1. Ce2AsCl2I (P4mm): PET-OMat-S (machine-learned potential) formation energy -1.7 eV per atom
2. SrCuSF (P4/nmm), -2.4% [001] uniaxial strain: HSE06 volume 17 Å³ per atom [observed: unstrained SrCuSF (P4/nmm): volume 16.94 Å³/atom (diffraction)]
3. anti-CdI2-type dititanium monoxide, shear strain of +4.5% between the [0001] and [1-100] directions: PBEsol+DMFT calculated band gap 0.0 eV
4. Ta3Ni (Cmmm), at 8 GPa: HSE06 calculated band gap 0.0 eV
5. L10 titanium monoaluminide, +1.5% [110] uniaxial strain: MACE-MPA-0 (machine-learned potential) (remark: without LO-TO splitting) highest zone-center phonon frequency 276 cm⁻¹
6. M-Nb2O5 (I4/mmm), +2% uniaxial strain along [110], other dimensions held: HSE06 calculated smallest direct gap 3.543 eV, energy relative to the unstrained cell 5.025 meV/atom, uniaxial stress, positive in tension 5.338 GPa [observed: unstrained Nb2O5 (orthorhombic, Pbam): band gap 3.5 eV]
7. Hf4TiW (Amm2): LDA (remark: doubtful: it includes the strain energy of another functional's geometry) formation energy 0.1 eV per atom
8. C4H8N3O4As (P1), external pressure of 0.5 GPa: HSE06+BSE binding energy of the lowest direct exciton 1.551 eV, energy of the lowest bright exciton 3.193 eV, refractive index at 589 nm with excitons 1.872
9. Ag2CdSiS3Te (Cm): r2SCAN0 calculated band gap 2.5 eV
10. La2YScO6 (P-6m2): HSE06 calculated band gap 3.0 eV
11. ordered Ba0.8Sr0.2O (I4/m): PBEsol bulk modulus 79 GPa
12. SnVMoS6 (P3m1): rev-vdW-DF2 lattice constant a 3.406 Å, lattice constant c 17.21 Å, density 4.399 g/cm³, mean distance to the nearest neighbour 2.457 Å, shortest distance from Mo to its first shell of neighbours 2.455 Å, longest distance from Mo to its first shell of neighbours 2.456 Å
13. Mo4GaSiC2 (P-6m2): PET-MAD-S 1.6 (machine-learned potential) bulk modulus 190 GPa
14. PbMgYTaO6 (F-43m): PBEsol mean electron effective mass 0.77 electron masses
15. Mn3Co4Si (I4/mmm): r2SCAN+rVV10 net magnetic moment 1.6 μB per atom
16. Y2SnTe4 (Cm), external pressure of 2 GPa: GLLB-SC mean electron effective mass 0.36 electron masses
17. MnPt3Ni4 (P4/mmm), (001) biaxial strain, ε∥ = +1%, ε⊥ = 0: PBEsol+DMFT (remark: not the ground state) largest lasting moment of a d shell in the paramagnet 3.536 μB, largest instantaneous moment of a d shell 3.695 μB
18. NaRhS2 (P-3m1): PBEsol hole mass (harmonic mean over directions) 1.286 m_e, shear modulus (Hill average) 37.21 GPa, Young's modulus (Hill average) 95.51 GPa, elastic constant C11 153.7 GPa, elastic constant C12 57.13 GPa
19. Bi2GaSbTe6 (Pm): r2SCAN+rVV10 mean distance from the Ga site to its 6 nearest neighbours 2.977 Å
20. C18H8Se4 (P2_1/c): LDA hole mass (harmonic mean over directions) 1.242 m_e
21. chalcopyrite CuGaS2 (I-42d), -3% uniaxial strain along [110]: PBEsol hole mass (harmonic mean over directions) 0.332 m_e, energy relative to the unstrained cell 5.510 meV/atom, uniaxial stress, positive in tension -3.088 GPa [observed: unstrained CuGaS2 (I-42d): hole mass 0.69 m_e (single crystal, Hall-effect analysis)]
22. Ba2HfOS3 (Immm), (001) in-plane biaxial strain of -1%: HSE06 lattice constant a 4.073 Å, lattice constant b 4.975 Å, lattice constant c 16.30 Å, density 5.682 g/cm³, mean distance to the nearest neighbour 2.577 Å, shortest distance from O to its first shell of neighbours 2.037 Å
23. K3Tl2AuO2Te (P-4m2): PBEsol (remark: doubtful) hole mass (harmonic mean over directions) 0.774 m_e
24. C6H20Cl2N2O10 (C2/c): PBE0-1/3 calculated smallest direct gap 9.330 eV